Relaxed structures from a DFT study of As on O's site in Si2ON2 (Cmc21)

They can include metastable forms and reference structures, such as a clean host or a free molecule. Learned potentials proposed many of the starting structures, and made any amorphous part.

A periodic cell (AsN32O15Si32, charge +1), relaxed in r2SCAN with forces of up to 0.25 eV/Å left:
80
Lattice="8.8846 -5.5009 0 -8.8846 -5.5009 0 0 -5.5009 -9.712" pbc="T T T"
Si -7.028 -10.174 -9.698
Si -1.573 -10.218 -9.702
Si 1.571 -10.218 -9.701
Si 7.03 -10.174 -9.699
O -4.521 -12.506 -9.512
O 4.52 -12.502 -9.516
O -0.001 -9.917 -9.428
N -1.974 -11.731 -8.954
N 1.973 -11.732 -8.954
N -6.969 -11.7 -8.95
N 6.969 -11.701 -8.949
N -6.086 -8.961 -8.933
N -2.497 -8.965 -8.945
N 2.494 -8.966 -8.945
N 6.088 -8.962 -8.934
Si -1.572 -11.872 -7.282
Si 1.57 -11.872 -7.282
Si -2.812 -9.1 -7.257
Si 2.811 -9.1 -7.257
Si -1.571 -6.318 -7.268
Si 1.57 -6.318 -7.268
Si -5.901 -9.089 -7.228
Si 5.901 -9.089 -7.229
O -0.001 -12.28 -7.098
O 0 -6.611 -7.007
O -4.359 -9.447 -6.894
O 4.358 -9.448 -6.897
N -2.541 -13.077 -6.527
N 2.539 -13.076 -6.526
N -6.909 -10.309 -6.541
N -1.861 -10.341 -6.534
N 1.86 -10.341 -6.533
N 6.909 -10.309 -6.541
N -2.478 -7.573 -6.53
N 2.478 -7.572 -6.53
Si -2.871 -7.426 -4.864
Si 2.87 -7.427 -4.864
Si -1.574 -4.678 -4.867
Si 1.574 -4.678 -4.866
Si -1.558 -10.186 -4.848
Si 1.557 -10.186 -4.848
Si -6.007 -7.431 -4.848
Si 6.007 -7.431 -4.848
O -4.438 -7.108 -4.593
O 4.438 -7.109 -4.592
O 0 -4.362 -4.648
O 0 -9.852 -4.531
N -1.944 -11.695 -4.104
N 1.944 -11.696 -4.104
N -6.404 -8.937 -4.102
N -2.505 -8.943 -4.116
N 2.505 -8.943 -4.115
N 6.404 -8.938 -4.102
N -1.953 -6.185 -4.107
N 1.953 -6.186 -4.107
Si -2.933 -9.068 -2.466
Si 2.932 -9.068 -2.465
Si -1.579 -6.35 -2.439
Si 1.578 -6.35 -2.439
Si -7.306 -6.345 -2.438
Si 7.305 -6.345 -2.438
Si -2.824 -3.6 -2.432
Si 2.823 -3.601 -2.432
O 0 -12.052 -2.166
O -4.487 -9.404 -2.189
O 4.486 -9.403 -2.189
O -0.001 -6.694 -2.232
N -2.059 -10.351 -1.688
N 2.06 -10.352 -1.688
N -6.448 -7.606 -1.665
N -2.534 -7.582 -1.674
N 2.53 -7.582 -1.673
N 6.447 -7.606 -1.665
N -1.925 -4.848 -1.665
N 1.924 -4.848 -1.665
As 0 -8.92 -0.21
Si -2.97 -7.411 -0.007
Si 2.97 -7.41 -0.007
Si -2.822 -1.957 -0.001
Si 2.821 -1.958 -0.001
